antifluorite K2Te; r2SCAN+D3; formation energy per atom -1.23 eV per atom
cubic NiYSb (space group F-43m, cubic); LDA; formation energy per atom -0.99 eV per atom
hexagonal VSi2; optB86b-vdW; formation energy per atom -0.47 eV per atom; vs experiment: formation enthalpy -30 kcal/mol (298 K)
monoclinic Sn2P2Se6 (space group P2_1/c, monoclinic); RPBE (remark: it relaxed far from the starting structure); formation energy per atom -0.23 eV per atom
bixbyite La2O3; BEEF-vdW, with its ensemble's spread; formation energy per atom -3.48 eV per atom; vs experiment: La2O3 (P-3m1): formation enthalpy -1792 kJ/mol (powder, 298.15 K, assessed combustion and solution calorimetry)
ZnCr2Se4 (space group Fd-3m); revPBE; formation energy per atom -0.57 eV per atom
orthorhombic CsOH (space group Cmc2_1, orthorhombic); MACE-MPA-0 (a learned potential that was trained on PBE), at its own relaxed structure and not DFT's; formation energy per atom -1.24 eV per atom; vs experiment: CsOH (Cmcm): formation enthalpy -97.72 kcal/mol (298 K)
cubic USi3 (space group Pm-3m, cubic); LDA; formation energy per atom -0.40 eV per atom; vs experiment: formation enthalpy -31.2 kcal/mol, or -0.338 eV/atom (298 K)
Cs2HgSe2 (space group Pbam); LAK; formation energy per atom -0.99 eV per atom
chalcopyrite CdSnAs2 (space group I-42d); LAK; formation energy per atom -0.21 eV per atom; vs experiment: formation enthalpy -60.7 kJ/mol
hexagonal Al3Ni2Ce (space group P6/mmm, hexagonal); rev-vdW-DF2; formation energy per atom -0.60 eV per atom
tetragonal LaB4 (space group P4/mbm, tetragonal); PBE; formation energy per atom -0.56 eV per atom